DFT results

bcc molybdenum by optB86b-vdW → B0 272 GPa; vs measured: bulk modulus = 264 GPa (bcc)
TaNb2AsO10 (P4mm) by DFT (PBE) (remark: doubtful: it includes the strain energy of another functional's geometry) → ΔHf -2.09 eV/atom
SnHfSiO6 (P2) by HSE06@PBE → calculated band gap Eg 5.37 eV
Fe-Co-Pd compound FeCoPd (Imm2) by WC → electronic DOS in a window of about ±0.2 eV centered on the Fermi energy 1.078 states/eV per atom, mean magnitude of the group velocity on the Fermi surface 2.533 10⁵ m/s, DOS spin polarization near EF -73.25 %, maximum local spin moment 2.771 μ_B
lanthanum manganese silicide (LaMnSi2) (Cmcm) by DFT (PBEsol) → electronic DOS in a window of about ±0.2 eV centered on the Fermi energy 0.441 states/eV per atom, DOS spin polarization near EF -19.21 %, maximum local spin moment 1.759 μ_B; vs measured: ordered moment = 2.07 μB (for Mn, 2 K, neutron powder diffraction)
CdMnSSe (Cm), sheared by +2.4% between the [010] and [001] axes by HSEsol → maximum local spin moment 4.400 μ_B
TaTe2 (tantalum ditelluride), sheet by DFT (PBEsol) → electronic DOS in a window of about ±0.2 eV centered on the Fermi energy 1.020 states/eV per atom, average in-plane Young's modulus Y2D 64.02 N/m
BaSrTi2O6 (BST50) (P4/mmm), sheared by +1.5% between the [110] and [001] axes by DFT (PBEsol) (remark: doubtful) → hole conductivity effective mass (directional harmonic mean) 1.146 m₀
Ru-Co-Cu compound RuCo2Cu (C2/m), uniaxial [010] strain of +2.4% by DFT (PBEsol) (remark: not the ground state) → V/N 11.5 Å3/atom
titanium tantalum niobium oxide (TiTa2NbO8) (C2/m), at the lattice parameters of TiV2NbO8 by BLYP → electronic DOS in a window of about ±0.4 eV centered on the Fermi energy 0.542 states/eV per atom
titanium vanadium lead sulfide (TiVPbS6), sheet by r²SCAN+rVV10 (remark: doubtful) → work function φ 6.38 eV
ZrTaCSi (R3m) by SevenNet-0 (machine-learned potential) → B0 167 GPa